First-principles data

We ran PBE on WSe3 (tungsten triselenide) (P4/nmm) and found that its volume is 38.1 Å³/atom.
We ran r²SCAN on ScTaO4 (I41md) and found that its volume is 11.9 Å³/atom.
When InGaAl2P4 (P3m1) (P3m1 order with 10% unlike pairs) is calculated with PBEsol, the volume is 21.5 Å³/atom.
We ran r²SCAN on Nb2VN3 (Immm) (remark: doubtful) and found that its volume is 10.3 Å³/atom.
We ran PBE on InAl3Sb4 (R3m) and found that its volume is 31.6 Å³/atom.
When Cd4SeTe3 (Pmm2) is calculated with SevenNet-l3i5 (machine-learned potential), the volume is 34.7 Å³/atom.
We ran PBEsol on CoPd3Ge2Si2 (P4mm) and found that its volume is 13.9 Å³/atom.
When LuScSi2O7 (C2) is calculated with PBEsol, the volume is 11.9 Å³/atom.
When Cd2SeTe (P3m1) is calculated with PBE, the volume is 33.1 Å³/atom.
Measurements on ZnGeAs2 (I-42d) find a volume of 22.40 Å³/atom (diffraction). When ZnGeAs2 (zinc germanium arsenide) (R3m) is calculated with PBE+D3(BJ), the volume is 23.0 Å³/atom.
We ran EAM (force field) on CoAu2Cu (C2/m) (+1% biaxial strain in the (100) plane) and found that its volume is 14.5 Å³/atom.
We ran PBE on NbWO4 (P21/c) (at 2 GPa) and found that its volume is 10.6 Å³/atom.
We ran PET-OMAD-S (machine-learned potential) on NbTi3C4 (Pmmm) (+1.2% biaxial strain in the (001) plane) and found that its volume is 10.3 Å³/atom.
When unstrained CuRhO2 (R-3m) is measured, the volume is 11.71 Å³/atom (diffraction). We ran PET-OMAD-S (machine-learned potential) on delafossite CuRhO2 (R-3m) (+1.6% uniaxial strain along [1-100]) and found that its volume is 11.6 Å³/atom.
We ran PBE on Cu3PdN (Pm-3m) and found that its volume is 11.8 Å³/atom.
We ran CHGNet 0.3.0 (machine-learned potential) on InGa2As3 (I-4m2) and found that its volume is 25.8 Å³/atom.
We ran PBE+D4 on Al3P2As (I-4m2) and found that its volume is 21.1 Å³/atom.
When MoSi4C5 (P3m1) is calculated with GFN1-xTB (tight binding), the volume is 11.9 Å³/atom.
When In2Al3N2As3 (R3m) (at 2 GPa) is calculated with r²SCAN, the volume is 19.1 Å³/atom.
When BaHfAg2Sb4 (P4mm) is calculated with LDA, the volume is 24.6 Å³/atom.
We ran revPBE on Si2GeSn (P3m1) and found that its volume is 25.5 Å³/atom.
As measured, CuGaS2 (I-42d) has a volume of 18.72 Å³/atom (diffraction). We ran SevenNet-0+D3(BJ) (machine-learned potential) on CuGaS2 (copper gallium sulfide) (Pmm2) and found that its volume is 18.3 Å³/atom.
When Ba2TiSnO6 (P4/mmm) is calculated with PBEsol, the volume is 13.3 Å³/atom.
When Si4C3Ge (P63mc) (-1.5% uniaxial strain along [0001]) is calculated with PET-OMat-S (machine-learned potential), the volume is 12.7 Å³/atom.